We ran PBEsol on the (010) surface of In2AlAs3 (Imm2) (6.3 Å film) and found that its ionization potential (IP) is 5.00 eV. When ZrTiO4 (No. 7) is calculated with LAK (remark: doubtful: it includes the strain energy of another functional's geometry), the formation enthalpy is -3.59 eV atom⁻¹. In the lab, ZrTiO4 (alloy, Pbcn) shows a formation enthalpy of -2024 kJ/mol (298 K, oxide-melt solution calorimetry). We ran LDA on a neutral vacancy on the Ti sublattice (site 1 of 2) in HfTi3N4 (No. 166) (32-atom host supercell, chemical potentials taken from the elemental phases) (remark: doubtful: it includes the strain energy of another functional's geometry) and found that its defect formation enthalpy ΔHf is 4.29 eV. We ran RPBE on Ga8SbAs7 (Fmm2) (close pair) (remark: doubtful: it includes the strain energy of another functional's geometry) and found that its pairwise interaction energy ΔE_int (positive = repulsive) is -0.049 eV.